Calculated properties

HSE06 run on O24 Tc5 V5 (P2₁2₁2) finished: calculated bandgap energy = 1.50 eV
r2SCAN run on Mo1 Nb1 Sn2 (Pmma) finished: calculated bandgap energy = 0.00 eV
an optimally tuned hybrid with spin-orbit coupling run on I3 Pb1 Tl1 (Cmcm) finished: calculated bandgap energy = 2.51 eV; vs measured: band gap = 2.25 eV (single crystal)
r2SCAN run on Co2 Ga1 Sm6 (Immm) (remark: 4f levels left out) finished: calculated bandgap energy = 0.00 eV
HSE06 run on SbSI (Pnma) finished: calculated bandgap energy = 2.33 eV; vs measured: band gap = 1.89 eV (paraelectric orthorhombic Pnma, single crystal, 300 K, optical absorption spectroscopy)
r²SCAN+rVV10 run on Au1 Ba1 Se3 Y1 (P2₁/m) finished: calculated bandgap energy = 0.70 eV
HSE06 run on Co2GeO4 (I-42d) finished: calculated bandgap energy = 3.12 eV; vs measured: Co2GeO4 (Fd-3m): band gap = 3.16 eV (diffuse reflectance)
r2SCAN run on Na4 Ni2 O3 (Pmm2) finished: calculated bandgap energy = 0.47 eV
r2SCAN run on Mg3 Mo1 (Cmcm) finished: calculated bandgap energy = 0.00 eV
r²SCAN+rVV10 run on C1 Nb2 S4 Sr3 (P2/c) finished: calculated bandgap energy = 0.00 eV
r2SCAN run on Pt1 Sn3 Ta2 (P2/c) finished: calculated bandgap energy = 0.00 eV
r2SCAN run on O5 Sc1 Ti1 Y1 (Pbam) finished: calculated bandgap energy = 3.87 eV